When GeS2Se2Sn (space group Cm) is calculated with PBE+D3(BJ), the lattice parameter a is 13.28 Å, the lattice constant b is 3.643 Å, the cell length c is 12.58 Å, the density is 5.094 g/cm^3, the average nearest-neighbor distance is 2.523 Å and the conventional-cell β is 117.7 °. When a two-dimensional structure of ordered GeS0.5Se0.5 (space group P2_1/m) (layer count 1) is calculated with DFT (LDA), the E_vac − E_CBM is 3.60 eV. We ran DFT (PBEsol) on the (010) FeB-type zirconium monosilicide surface (7.5 Å thin film) and found that its E_vac − E_F is 3.60 eV. We ran DFT (PBEsol) on ordered Al0.25Ga0.75N (space group P-43m) and found that its Voigt–Reuss–Hill shear modulus is 108.9 GPa, its Young's modulus E in the Hill approximation is 274.6 GPa, its E_mix (ref. GaN and AlN, both F-43m) is 1.432 meV/atom, its Poisson's ratio ν_H in the Hill approximation is 0.261, its hardness (Vickers, empirical estimate) is 16.44 GPa and its longitudinal wave speed c_L in a polycrystal is 7.862 km/s. We ran DFT (PBEsol) on Nb4Co4Sn3Pb intermetallic (space group P-43m) and found that its density is 9.405 g/cm^3, its average nearest-neighbor distance is 2.551 Å, its lattice parameter a is 5.912 Å, its mean separation ⟨d⟩ between tin and its 4 closest neighbors is 2.551 Å and its mean separation ⟨d⟩ between lead and its 4 closest neighbors is 2.587 Å. When diiron boride (space group I4/mcm) is calculated with DFT (PBEsol), the volume is 8.6 A^3/atom. When Fe2B (I4/mcm) is measured, the volume is 9.24 Å³/atom (diffraction). We ran PBE0@PBE on a two-dimensional structure of ordered Sb2Se0.5Te2.5 (space group Cm) (layer count 1) and found that its theoretical bandgap is 1.62 eV. We ran DFT (PBEsol) on a Nb atom occupying a Sn lattice site in cadmium metastannate (space group R32) (1 of 8 replaced) and found that its lattice parameter a is 5.583 Å, its cell length c is 14.43 Å, its average bond length at the dopant site (6 nearest neighbors) is 2.013 Å and its lattice volume change on a per-atom basis is 0.826 %. We ran DFT (LDA) on the (110) face of TiW6 intermetallic (space group C2/m) (13.0 Å thin film) and found that its E_vac − E_F is 4.35 eV. When AlAs3GaIn2Sb (space group Pmm2) is calculated with DFT (PBEsol), the mean separation ⟨d⟩ between aluminum and its 4 closest neighbors is 2.498 Å. When ordered Cd0.5Hg0.5Te (space group R3m) is calculated with mBJ, the theoretical widest gap in the density of states around E_F is 0.529 eV and the theoretical highest occupied to lowest unoccupied eigenvalue gap is 0.529 eV. When the (110) zinc-blende cadmium telluride surface (4.5 Å thin film) is calculated with DFT (LDA), the theoretical bandgap is 1.89 eV. In experiments on bulk CdTe (cubic, F-43m), the band gap is 1.45 eV.